First-principles data

Within DFT-r2SCAN, tetragonal SrAg₄ in #139 (+1.6% biaxial strain in the (100) plane) is found to have a volume of 23.3 Å³ per atom.
mitrofanovite Pt3Te4 in R-3m (at 2 GPa) was studied in DFT-PBEsol, where its volume equals 22.5 Å³ per atom. In experiments on Pt3Te4 (R-3m) at ambient pressure, the volume is 23.21 Å³/atom (diffraction).
SnSe2 in R-3m was studied in rev-vdW-DF2, where its volume equals 27.0 Å³ per atom. Measurements on SnSe2 (P-3m1) find a volume of 25.73 Å³/atom (diffraction).
tetragonal AgSc₄AlSe₈ in #111 (+2.4% uniaxial strain along [100]) was studied in DFT-HSE06, where its volume equals 29.6 Å³ per atom.
Within PET-MAD-S 1.6 (machine-learned potential), rhombohedral hexalithium uranate in #166 (+2% biaxial strain in the (0001) plane) is found to have a volume of 11.8 Å³ per atom. When unstrained Li6UO6 (R-3m) is measured, the volume is 11.35 Å³/atom (diffraction).
trigonal NiGeS₃ in #162 was studied in r2SCAN+rVV10, where its volume equals 18.8 Å³ per atom.
Within rev-vdW-DF2, Hf3SSe2Te3 in P3m1 (+1.6% biaxial strain in the (0001) plane) is found to have a volume of 27.5 Å³ per atom.
Within DFT-PBEsol, cubic Cs₂ThI₆ in #225 is found to have a volume of 46.7 Å³ per atom.
Within DFT-PBEsol, Ca3CuN2O in P4/mmm (+3% uniaxial strain along [001]) is found to have a volume of 14.8 Å³ per atom.
Within MACE-MPA-0 (machine-learned potential), InGaCdO4 in R3m is found to have a volume of 13.3 Å³ per atom.
Within DFT-PBEsol, tetragonal VNi₅Cu₂ in #139 is found to have a volume of 10.8 Å³ per atom.
Within DFT-r2SCAN, tetragonal Ba₂BiVN₄ in #99 is found to have a volume of 18.0 Å³ per atom.
HfZr7 in Immm was studied in MACE-MPA-0 (machine-learned potential), where its volume equals 23.0 Å³ per atom.
D0a NbPt₃ (+0.5% biaxial strain in the (001) plane) was studied in PET-OMAD-S (machine-learned potential), where its volume equals 15.4 Å³ per atom. In the lab, unstrained NbPt3 (P21/m) shows a volume of 15.35 Å³/atom (diffraction).
Within DFT-PBEsol, rhombohedral NaAl₂TaO₆ in #148 is found to have a volume of 11.0 Å³ per atom.
trigonal Ag₇Sn₂ in #164 was studied in DFT-PBEsol, where its volume equals 18.1 Å³ per atom.